Calculated properties

PET-MAD-S 1.6 (machine-learned potential) run on In6N3PAs2 in P3m1, P3m1 order with 17% unlike pairs finished: transverse elastic wave velocity in the polycrystal = 2.359 km/s, elastic-constant Debye temperature T_D = 285.4 K
r2SCAN+D3(BJ) run on rhombohedral stannic sulfide (SnS2) in No. 166, uniaxial strain ε = -1.2% along [1-100] finished: cell volume per atom = 23 Å³ per atom
BEEF-vdW run on hexagonal Ir-Co compound IrCo11 in No. 189 finished: electronic density of states near the Fermi level (within about 0.4 eV) = 1.066 states/eV per atom, spin polarization ratio near the Fermi energy = -52.25 %, maximum local spin moment = 1.715 μB
optB88-vdW run on orthorhombic Zr3CP in No. 63 finished: electronic density of states near the Fermi level (within about 0.2 eV) = 0.427 states/eV per atom
LAK run on tetragonal Zr-Pt-Cu compound Zr4PtCu in No. 97 (remark: doubtful: it includes the strain energy of another functional's geometry) finished: formation enthalpy = -0.5 eV atom⁻¹
r2SCAN+D3(BJ) run on trigonal Pt2HfSSe5 in No. 156 finished: formation enthalpy = -0.8 eV atom⁻¹
DFT-r2SCAN run on trigonal Mg-Pb compound Mg4Pb in No. 164 finished: bulk modulus B_0 = 42 GPa
DFT-r2SCAN run on Ni2In-type SnMn2 in No. 194, antiferromagnetic order between adjacent (11-20) planes finished: cell volume per atom = 18 Å³ per atom; vs expt.: SnMn2 (P63/mmc): volume 15.23 Å³/atom (diffraction)
DFT-PBEsol run on rhombohedral CoLiC2O6 in No. 148 (remark: doubtful) finished: electron effective mass = 3.00 mₑ
DFT-PBEsol run on Cd2SnS3 in C2/c finished: transverse elastic wave velocity in the polycrystal = 2.340 km/s, elastic-constant Debye temperature T_D = 282.6 K
PET-OMat-S (machine-learned potential) run on tetragonal Pd-Ni-Sn compound PdNi2Sn in No. 123 finished: C44 = 85.54 GPa, ν_H = 0.323, polycrystalline longitudinal sound velocity = 4.915 km/s, transverse elastic wave velocity in the polycrystal = 2.511 km/s, elastic-constant Debye temperature T_D = 346.2 K
DFT-r2SCAN run on chalcopyrite silver aluminium diselenide, uniaxial strain ε = +1.6% along [110] finished: photon energy at which the absorption coefficient reaches 10 μm⁻¹ = 3.280 eV, reflectivity at 589 nm = 21.77 %, RI at 589 nm = 2.745, imaginary refractive index (589 nm) = 0.103, RI at 193 nm = 2.457, imaginary refractive index (193 nm) = 1.634; vs expt.: unstrained AgAlSe2 (chalcopyrite, I-42d): refractive index 2.47
rigid-ion Morse (force field) run on triclinic ordered Mg2Zr0.5Ti0.5O4 in No. 2 finished: cell volume per atom = 13 Å³ per atom
HSE06+D3(BJ) run on monoclinic ZrTeS2 in No. 6, +2% (001) biaxial strain finished: theoretical direct gap E_g,dir = 0.975 eV
DFT-HSE06 run on Au6Sn2Bi3Sb in Amm2, +1.6% uniaxial strain along [001] finished: electronic density of states near the Fermi level (within about 0.4 eV) = 0.344 states/eV per atom, ΔE vs. the undeformed cell = 1.776 meV per atom, stress along the uniaxial loading direction (positive for tension) = 1.501 GPa
vdW-DF3-opt1 run on Rh8Al5Ga3 in R3 (remark: doubtful: it includes the strain energy of another functional's geometry) finished: formation enthalpy = -0.8 eV atom⁻¹